NSr2 (R-3m) | r²SCAN+rVV10 | mean atomic volume: 29.3 Å³ per atom
OY3Zr (Pm-3m), spin polarization neglected | r²SCAN+rVV10 | mean atomic volume: 22.5 Å³ per atom
AsZr3 (P42/n) | r2SCAN meta-GGA | mean atomic volume: 20.8 Å³ per atom
beta-OsP4 (P-1) | HSE06 hybrid DFT | mean atomic volume: 15.4 Å³ per atom
GaHfPd (P-62m) | r2SCAN meta-GGA | mean atomic volume: 17.0 Å³ per atom [measured: GaHfPd (P-62c): volume 16.99 Å³/atom (293 K, diffraction)]
SeSi (C2/m) | r²SCAN+rVV10 | mean atomic volume: 26.2 Å³ per atom
Sr7Cu8MgO16 (I-4m2) | r²SCAN+U | mean atomic volume: 12.9 Å³ per atom
Ag4In4O32Se7Te (Cm) | r²SCANh | mean atomic volume: 14.7 Å³ per atom
ordered In0.125Ga0.875BF4 (I-42m) | r2SCAN meta-GGA | mean atomic volume: 15.6 Å³ per atom
CCaNi3Rh (P6/mmm) | r²SCAN+rVV10 | mean atomic volume: 12.5 Å³ per atom
Cu17Sn2 (R-3m) | r2SCAN meta-GGA | mean atomic volume: 13.0 Å³ per atom
Li24Nb7O32W (Cm) | r2SCAN meta-GGA | mean atomic volume: 9.2 Å³ per atom
Ni2PtSn4 (C2/m) | r²SCAN+rVV10 | mean atomic volume: 18.5 Å³ per atom
C36NNb6Zr30 (Cm), spin polarization neglected | r2SCAN meta-GGA | mean atomic volume: 12.7 Å³ per atom
InIrNi (C2/m) | r2SCAN meta-GGA | mean atomic volume: 14.9 Å³ per atom
ordered AgIn0.5Ga0.5O2 (P2/m) | r2SCAN meta-GGA | mean atomic volume: 13.3 Å³ per atom
Na2CdSnS4 (I-4) | r²SCAN+rVV10 | mean atomic volume: 25.8 Å³ per atom
AgAsO6Te (P-31c) | r2SCAN meta-GGA | mean atomic volume: 12.9 Å³ per atom
BeO16Zn15 (Cm) | DFT-LDA | mean atomic volume: 11.0 Å³ per atom
Pd2SbSn (P-6m2) | r²SCAN+rVV10 | mean atomic volume: 20.0 Å³ per atom
AlAuSc (P-62c) | r²SCAN+rVV10 | mean atomic volume: 18.2 Å³ per atom
ReSiTi (P-62m) | r2SCAN meta-GGA | mean atomic volume: 14.3 Å³ per atom
HfNTi2 (C2221) | r2SCAN meta-GGA | mean atomic volume: 15.0 Å³ per atom
spinel CdCr2O4 | r2SCAN meta-GGA | mean atomic volume: 11.4 Å³ per atom [measured: volume 11.34 Å³/atom (diffraction)]
As3Ge3K (Pbam) | r²SCAN+rVV10 | mean atomic volume: 26.4 Å³ per atom
Ba2CuO4 (I4/mmm) | r2SCAN meta-GGA | mean atomic volume: 14.8 Å³ per atom
CaPd2Si2 (I4/mmm) | r2SCAN meta-GGA | mean atomic volume: 17.4 Å³ per atom
Y2SeS (R3m) | r2SCAN meta-GGA | mean atomic volume: 22.7 Å³ per atom
antiperovskite Ca3OSn | r²SCAN+rVV10 | mean atomic volume: 22.1 Å³ per atom [measured: volume 22.59 Å³/atom (diffraction)]
Hf3IrN (Cmcm) | r2SCAN meta-GGA | mean atomic volume: 16.2 Å³ per atom
Ca8CrO32Sr23 (P4/mmm) | r²SCAN0 | mean atomic volume: 16.0 Å³ per atom
Co6Pd5 (P-1), spin polarization neglected | r2SCAN meta-GGA | mean atomic volume: 12.3 Å³ per atom